DFT results

optB88-vdW predicts that full-Heusler GeMnRh$_{2}$ has a formation energy of -0.40 eV per atom.
B3LYP predicts that 1T-TiS2 (space group P-3m1) (remark: it relaxed far from the starting structure) has a volume of 35.9 Å³ per atom. Experimentally, it has a volume of 19.14 Å³/atom (diffraction).
r2SCAN predicts that orthorhombic K$_{2}$O$_{2}$ (space group Cmce) has a formation energy of -1.18 eV per atom. In the lab, it shows a formation enthalpy of -494.1 kJ/mol (298.15 K).
PBEsol predicts that RuO2 (space group P42/mnm) has a spin moment of Ru of 0.00 μB.
HSE06 predicts that A15 Cr$_{3}$Ir has a spin moment of Cr of 3.10 μB.
PBEsol gives wolframite-type MnMoO$_{4}$ a lattice constant a of 4.630 Å, a lattice constant b of 5.631 Å, a lattice constant c of 4.926 Å and a cell angle β of 90.58 degrees.
r2SCAN gives orthorhombic Se$_{5}$Th$_{2}$ (space group Pbcn) a calculated least direct gap of 1.07 eV.
MS2 predicts that cubic F$_{3}$Sc (space group Pm$\bar{3}$m) has a volume of 16.4 Å³ per atom. In the lab, it shows a volume of 16.15 Å³/atom (300 K, diffraction).
r2SCAN+rVV10 predicts that cubic AgI (space group F$\bar{4}$3m) has a static dielectric constant of 6.4. When it is measured, the static permittivity is 7 (zinc blende).
vdW-DF3-opt2 gives scheelite-type GeHfO$_{4}$ an isotropic shear modulus of 98.4 GPa, an isotropic Young's modulus of 258 GPa, an isotropic Poisson's ratio of 0.312, an elastic constant C11 of 422 GPa, an elastic constant C12 of 174 GPa and an elastic constant C13 of 139 GPa.
vdW-DF-cx gives Re2P (space group Pnma) a lattice constant a of 5.538 Å, a lattice constant b of 2.935 Å and a lattice constant c of 10.031 Å. Experimentally, Re2P (Pnma) has a = 5.54, b = 2.939, c = 10.04 Å (diffraction, on the paper's own axes).
r2SCAN predicts that zinc-blende AlP has a volume of 20.5 Å³ per atom.
PBE0 gives cubic Br$_{4}$Ti a lattice constant a of 12.397 Å. Measurements on it find a = 11.27 Å (D1_1 (SnI4 type), diffraction).
BLYP predicts that cubic AuEr (space group Pm$\bar{3}$m) has a formation energy of -0.97 eV per atom.
LC-ωPBE predicts that cubic SeZn (at the r2SCAN geometry) has a calculated least direct gap of 6.95 eV. Experiment gives it a band gap of 2.6 eV (300 K).
r2SCANh predicts that antifluorite Mg$_{2}$Pb has an isotropic shear modulus of 34.7 GPa, an isotropic Young's modulus of 82.3 GPa, an isotropic Poisson's ratio of 0.187, an elastic constant C11 of 83.6 GPa, an elastic constant C12 of 23.9 GPa and an elastic constant C13 of 23.9 GPa. Experiment gives Mg2Pb (Fm-3m) a shear modulus of 28.3 GPa, a Young's modulus of 68.2 GPa, a Poisson's ratio of 0.21, a C11 of 71.7 GPa and a C12 of 22.1 GPa.
mTASK predicts that cubic Cu$_{3}$N (space group Pm$\bar{3}$m) (at the r2SCAN geometry) has a calculated least direct gap of 0.88 eV. In the lab, Cu3N (Pm-3m) shows a smallest direct gap of 2.15 eV (film, direct, activated reactive evaporation).
MS2 gives orthorhombic Br$_{3}$Mo (space group Pmmn) a calculated least direct gap of 1.86 eV.
HSE06+D3 predicts that monoclinic In$_{4}$P$_{6}$S$_{18}$ (space group P2$_{1}$/c) has a lattice constant a of 6.685 Å, a lattice constant b of 10.429 Å, a lattice constant c of 18.030 Å and a cell angle β of 107.66 degrees.
vdW-DF-cx gives BaB6 (space group Pm-3m) an elastic constant C33 of 393 GPa, an elastic constant C44 of 106 GPa and an elastic constant C66 of 106 GPa.
PBEsol gives ThRh3 (space group Pm-3m) a magnetic moment of 0.00 μB per atom.
r2SCAN+D3 predicts that h-LuMnO$_{3}$ (space group P6$_{3}$cm) has a spin moment of Mn of 3.16 μB. Experimentally, it has an ordered moment of 3.3 μB (for Mn, 10 K, neutron powder diffraction).
PBE+U predicts that monoclinic CrS has a calculated band gap of 1.09 eV.
optB88-vdW gives tetragonal CuFeS$_{2}$ (space group I$\bar{4}$2d) a formation energy of -0.44 eV per atom. Experimentally, it has a formation enthalpy of -190.4 kJ/mol, or -0.4933 eV/atom (tetragonal, 298 K).
HSE06 predicts that antimonselite (Sb$_{2}$Se$_{3}$) has a calculated least direct gap of 1.55 eV. Experimentally, it has a smallest direct gap of 1.22 eV.
RPBE predicts that rock-salt KCl (space group Fm-3m) has an electronic permittivity of 2.15. Experimentally, it has an electronic permittivity of 2.17.
rev-vdW-DF2 predicts that rock-salt HLi has a lattice constant a of 4.006 Å. As measured, it has a = 4.085 Å (rock salt, X-ray diffraction).
SCAN predicts that NiAs-type AuSn has a formation energy of -0.21 eV per atom. When AuSn (P63/mmc) is measured, the formation enthalpy is -30.8 kJ/mol (solution calorimetry).
PBE predicts that D022 Ni$_{3}$V has a lattice constant a of 3.530 Å and a lattice constant c of 7.211 Å. Measurements on Ni3V (I4/mmm) find a = 3.542, c = 7.173 Å (D022).
PBE gives antifluorite Na$_{2}$Se (space group Fm$\bar{3}$m) a formation energy of -1.07 eV per atom. In the lab, Na2Se (Fm-3m) shows a formation enthalpy of -337.7 kJ/mol (single crystal, 298.15 K, average of two measurements, solution calorimetry).
LDA predicts that chalcopyrite AgAlS$_{2}$ (space group I$\bar{4}$2d) has a volume of 20.1 Å³ per atom. As measured, it has a volume of 20.80 Å³/atom (diffraction).
HSE06 gives cubic CoF$_{3}$K a calculated least direct gap of 5.13 eV.